At the PBE level, ordered Mg0.5Cd0.5GeO3 (R3) shows an a-axis length of 5.113 Å, a cell length c of 14.46 Å, a ρ of 5.751 g/cm3 and an average nearest-neighbor distance of 1.955 Å. Experimentally, CoMnP (Pnma) has a saturation moment per atom of 1 μB (approximate). According to PBEsol, CoMnP (P-62m) (started as Amm2) has a total magnetic moment per atom of 1.0 μB per atom. According to GFN1-xTB (tight binding), ordered Si0.5Ge0.5 (Pmma) (+3% equibiaxial strain in (010)) has an atomic volume of 24 Å3/atom. At the PET-OMAD-S (machine-learned potential) level, V3Nb2ZrN6 (P3m1) (-1% axial strain in the [0001] direction) shows an atomic volume of 10 Å3/atom. At the LDA level, Ti2LaKO6 (P4/mmm) (under +2.4% shear between [100] and [001]) shows a me* of 0.54 m₀. Experimentally, unstrained Zn2Te3O8 (C2/c) has a volume of 14.82 Å³/atom (diffraction). At the PBEsol level, zincospiroffite (Zn2Te3O8) (+3% equibiaxial strain in (001)) shows an atomic volume of 15 Å3/atom. In experiments on CoZn13 (C2/m), a = 13.306, b = 7.535, c = 4.992 Å (on the paper's own axes). At the PBEsol level, CoZn13 (C2/m) shows a ρ of 7.870 g/cm3, an average nearest-neighbor distance of 2.523 Å, an a-axis length of 10.55 Å, a cell parameter along the b axis of 7.400 Å, a cell length c of 5.012 Å and an interaxial angle β in the conventional cell of 101.5 degrees. According to HSE06@PBE, Ge3Si5 (Pm) has a calculated Eg^dir of 1.073 eV. According to PBEsol, ordered Sn0.5Ge0.25Si0.25O2 (Cmm2) has a me* of 0.23 m₀. According to HSE06, ZrSnCa2O6 (Fm-3m) has a calculated bandgap energy of 5.4 eV. At the PBE level, ordered InP0.25As0.75 (I-42m) shows a shear modulus (VRH average) of 26.55 GPa, a Young's modulus (Voigt–Reuss–Hill average) of 67.88 GPa, an elastic constant C11 of 74.40 GPa, an elastic constant C12 of 39.27 GPa, an elastic constant C13 of 39.46 GPa and an elastic constant C33 of 74.37 GPa. According to WC, TlNaO (P63mc) (-0.5% equibiaxial strain in (0001)) has a me* of 0.26 m₀. In experiments on LiIn (Fd-3m), the density is 5.158 g/cm³ (single crystal, 293 K). According to r2SCAN, LiIn (R-3m) has a ρ of 4.746 g/cm3, an average nearest-neighbor distance of 3.033 Å, an a-axis length of 3.196 Å, a cell length c of 14.44 Å and a minimum In–neighbor distance d_min of 3.033 Å. At the MACE-MPA-0 (machine-learned potential) level, SiZrTa2O8 (P-4m2) shows a formation energy from the elements of -2.7 eV atom⁻¹. According to PBE, WS3 (P-421m) has a ρ of 3.026 g/cm3, an average nearest-neighbor distance of 2.178 Å, a cell length c of 3.811 Å and a minimum W–neighbor distance d_min of 2.130 Å. At the HSEsol level, a nanosheet of ordered SnS1.25Se0.75 (-1% in-plane uniaxial strain perpendicular to the shortest lattice vector) shows a calculated bandgap energy of 1.7 eV. At the PBEsol level, Mg4Zn3O7 (Cm) (remark: doubtful) shows a hole conductivity effective mass (directional harmonic mean) of 1.391 m₀. At the PET-OMat-S+D3(BJ) (machine-learned potential) level, ordered W0.75Mo0.25S0.5Se1.5 (P3m1) (+2.4% axial strain in the [11-20] direction) shows an E(ε) − E(0) of 5.922 meV atom⁻¹ and an axial stress under uniaxial loading (tensile positive) of 4.013 GPa. According to PBE+D3(BJ), Hf3S4Se2 (P-3m1) has an atomic volume of 22 Å3/atom. At the GW (G0W0@PBE) level, Sb2Se2Te (R-3m) shows a calculated bandgap energy of 0.3 eV. According to PBE, Mn24Co4Al (I-43m) has an atomic volume of 11 Å3/atom. According to rSCAN, ordered Ga0.25Sc0.75N (Pmmm) has an atomic volume of 11 Å3/atom. According to rev-vdW-DF2, WNbS2Te2 (P-6m2) (under +2.25% shear between [11-20] and [0001]) has an electronic DOS in a window of about ±0.2 eV centered on the Fermi energy of 0.743 states/eV per atom, an E(ε) − E(0) of 0.618 meV atom⁻¹ and a shear stress σs of 0.389 GPa. According to r2SCAN, TiPt3Si4 (Pm) has an electronic DOS in a window of about ±0.2 eV centered on the Fermi energy of 0.500 states/eV per atom. According to SevenNet-0 (machine-learned potential), VNbCN (P3m1) has a formation energy from the elements of -0.6 eV atom⁻¹. At the PBE+D3(BJ) level, Ta2O3Se (P3m1) shows a formation energy from the elements of -1.8 eV atom⁻¹. At the LDA level, cobaltous chloride (P-3m1) (in the CoBr2 lattice) (remark: without LO-TO splitting) shows a maximum zone-center phonon frequency (no LO-TO splitting) of 253 1/cm. At the RPBE level, a nanosheet of germanium(II) selenide (remark: doubtful: it relaxed to a cell whose proportions differ from the given one's by over 8%) shows an E_vac − E_CBM of 3.3 eV. According to PBEsol, Sr2TiNbO6 (P4/mmm) (+1.5% biaxial strain in the (001) plane, other dimensions held) has an electronic DOS in a window of about ±0.2 eV centered on the Fermi energy of 0.205 states/eV per atom, an E(ε) − E(0) of 7.274 meV atom⁻¹ and a half-trace of the in-plane stress tensor (compression negative) of 6.343 GPa. In experiments on unstrained CsPbF3 (Pm-3m), the volume is 22.12 Å³/atom (diffraction). At the MACE-MPA-0 (machine-learned potential) level, cubic caesium lead fluoride (-1% equibiaxial strain in (001)) shows an atomic volume of 23 Å3/atom. At the PBE level, ordered GaP0.75Sb0.25 (Amm2) (+1.5% axial strain in the [100] direction) shows an atomic volume of 23 Å3/atom. At the r2SCAN level, Al3As2Sb (I-4m2) (-1.5% axial strain in the [001] direction) shows an atomic volume of 25 Å3/atom.